Computed values

At the vdW-DF3-opt2 level, Ba₈Zr₃TiSe₄S₁₂ (space group Cmmm) shows a theoretical density of 4.59 g/cm^3 and a decomposition energy (negative if stable) of 11 meV atom⁻¹.
At the r²SCAN level, Li₅V₄B₁₀F₂ (space group R3̄m) shows an enthalpy of formation of -1.07 eV/atom.
At the r²SCAN level, Sr2Ca7(O2)(OH)16 (space group C2/m) shows an enthalpy of formation of -1.99 eV/atom.
According to r2SCAN+rVV10, CdS (space group R3̄) has a theoretical density of 4.20 g/cm^3, a decomposition energy (negative if stable) of 108 meV atom⁻¹ and a cohesive energy of the solid of 2.88 eV/atom. Experimentally, CdS (P63mc) has a cohesive energy of 2.84 eV per atom (heats of formation). Experimentally, CdS (hexagonal, P63mc) has a density of 4.826 g/cm³ (single crystal, 298 K).
According to r²SCAN, Ti₂Mo₇CuGe₅C₆ (space group P31m) has a theoretical density of 7.62 g/cm^3, a decomposition energy (negative if stable) of 127 meV atom⁻¹, a cohesive energy of the solid of 5.81 eV/atom and a total DOS at the Fermi energy of 0.34 per eV per atom.
At the r²SCAN level, the (310) ScNbRu₂ surface (space group F4̄3m) shows a specific surface energy of 1.51 J/m2.
At the r2SCAN+rVV10 level, In₄SnSe₂S₆ (space group Pmma) shows a modulus of rigidity (G) of 23 GPa and a modulus of elasticity of 59 GPa.
According to r²SCAN, the (121̄) Li₂SrCaMgSiN₄ surface (space group P2₁/m) has a specific surface energy of 0.82 J/m2.
At the r²SCAN level, the (102) BeGaAsTe surface (space group I2₁2₁2₁) shows a specific surface energy of 0.59 J/m2.
At the r2SCAN+U level, BeNiAl4O8 (space group R-3m) shows a modulus of rigidity (G) of 124 GPa and a modulus of elasticity of 311 GPa.
According to r²SCAN, ThCr2Si2-type LaIr₂Si₂ has a calculated electronic band gap of 0.00 eV. Experimentally, LaIr2Si2 (P4/nmm) has a band gap of 0 eV (a metal, no gap).
At the r2SCAN+rVV10 level, the (001) surface of Ba6Pt2Se (space group C2/m) shows a workfunction of 2.76 eV.
At the r²SCAN level, PbLuO2 (space group R-3m) shows a volume per atom of 17.4 A^3/atom.
At the r²SCAN level, CsPaTeO6 (space group Imma) shows an enthalpy of formation of -2.43 eV/atom.
According to r²SCAN, Mn4MoN5 (space group P63/mmc) has a magnetic moment of 0.00 μB per atom.
According to r²SCAN, KBa₇In₄Nb₄O₂₄ (space group P4̄3m) has a theoretical density of 6.43 g/cm^3, a decomposition energy (negative if stable) of 24 meV atom⁻¹, a cohesive energy of the solid of 5.75 eV/atom and a total DOS at the Fermi energy of 0.38 per eV per atom.
At the r²SCAN level, the (133̄) Na₃Ta₇N₁₂ surface (space group C2/m) shows a specific surface energy of 1.03 J/m2.
According to PBEsol, the (103) YbRh₂Ge₂ surface (space group P4/nmm) has a specific surface energy of 1.39 J/m2.
At the HSE06 level, TeO₃ (space group P2₁/m) shows a calculated electronic band gap of 2.80 eV. When TeO3 (R-3c) is measured, the band gap is 3.1 eV (reanalysis of a published diffuse reflectance spectrum).
According to r²SCAN, LiGeS (space group R3̄m) has a modulus of rigidity (G) of 27 GPa and a modulus of elasticity of 68 GPa.
At the r²SCAN level, Mg₁₉Al₆O₂₈ (space group R3̄m) (spin-unpolarized) shows a theoretical density of 3.60 g/cm^3 and a cohesive energy of the solid of 5.56 eV/atom.
At the r²SCAN level, the (30-31) surface of LaCo3Pt2 (space group P6/mmm) shows a specific surface energy of 1.51 J/m2.
According to r²SCAN, Ba2MnO3 (space group Pnma) has a magnetic moment of 0.00 μB per atom.
At the r2SCAN+U level, Cs₈Mo₃O₁₂(AsO₄) (space group P2₁) shows a volume per atom of 23.1 A^3/atom.
According to r²SCAN, KLiGeAs2 (space group I-4m2) has a volume per atom of 23.1 A^3/atom.
At the r²SCAN level, MgWN2 (space group P63/mmc) shows a modulus of rigidity (G) of 214 GPa and a modulus of elasticity of 512 GPa.
According to r²SCAN, La4IrP2F2 (space group R-3m) has a bulk modulus of 79 GPa.
According to PBEsol, at the ground state's structure, SrSiO₃ (space group P1̄) has an estimated energy of the trivalent cerium 5d state below the bottom of the conduction band of 0.93 eV.
At the r²SCAN level, Al₁₄Si₃N₁₈ (space group P3m1) shows a bulk modulus of 198 GPa.
According to r2SCAN+rVV10, SrY3O5 (space group Cmcm) has a modulus of rigidity (G) of 62 GPa and a modulus of elasticity of 161 GPa.
At the DD-r2SCANH with spin-orbit coupling level, Rb₂HgF₄ (space group Cmce) shows a DD-r2SCANH minimum direct gap minus fundamental gap of 0.00 eV.
According to r²SCAN, the (011) Mg₆FeRh₃B₂₀ surface (space group Pm) has a specific surface energy of 1.84 J/m2.